ordered Cd0.5Hg0.5S (space group P3m1, no. 156), +1.6% (10-10) biaxial strain by PET-MAD-S 1.6 (machine-learned potential) -> lowest optical-branch frequency at the BZ center (negative for an imaginary mode) 31.60 cm^-1
L12 Pt3Sn (space group Pm-3m, no. 221) by PET-OMAD-S (machine-learned potential) -> lowest optical-branch frequency at the BZ center (negative for an imaginary mode) 91.89 cm^-1
Zr2CSe MAX phase by SevenNet-0 (machine-learned potential) -> lowest optical-branch frequency at the BZ center (negative for an imaginary mode) 61.07 cm^-1
Li2PtGa (space group F-43m, no. 216) by MACE-MPA-0 (machine-learned potential) -> lowest optical-branch frequency at the BZ center (negative for an imaginary mode) 131.7 cm^-1
Hg2ZnTe3 (space group C2, no. 5) by PET-OMat-S (machine-learned potential) -> lowest optical-branch frequency at the BZ center (negative for an imaginary mode) 23.64 cm^-1
Ruddlesden-Popper Sr2TiO4 (space group I4/mmm), +1% biaxial strain in the (110) plane by PBE -> lowest optical-branch frequency at the BZ center (negative for an imaginary mode) 79.36 cm^-1, average high-frequency dielectric constant 5.004, direction-averaged n(0) 2.237 [observed: unstrained Sr2TiO4 (I4/mmm): electronic permittivity = 4.5 (powder, infrared reflectivity fit)]
indium monotelluride (space group C2/m, no. 12), -1.5% (001) biaxial strain by PBE+D3(BJ) -> lowest optical-branch frequency at the BZ center (negative for an imaginary mode) 46.00 cm^-1
AuCu3-type ScIn3, under uniaxial strain of -2.4% in the [111] direction by PBEsol -> lowest optical-branch frequency at the BZ center (negative for an imaginary mode) 90.35 cm^-1
ZrSiC2 (space group P3m1, no. 156), -1% (0001) biaxial strain by MACE-MPA-0 (machine-learned potential) -> lowest optical-branch frequency at the BZ center (negative for an imaginary mode) -41.67 cm^-1
In2GaPSb2 (space group I-4m2, no. 119), under uniaxial strain of -2% in the [001] direction by r²SCAN -> lowest optical-branch frequency at the BZ center (negative for an imaginary mode) 48.19 cm^-1
Mn3S2Se (space group I-4m2, no. 119) by PET-OMat-S (machine-learned potential) (remark: not the ground state) -> lowest optical-branch frequency at the BZ center (negative for an imaginary mode) 70.42 cm^-1
InAlO3 (space group R32, no. 155) by r²SCAN -> lowest optical-branch frequency at the BZ center (negative for an imaginary mode) 155.2 cm^-1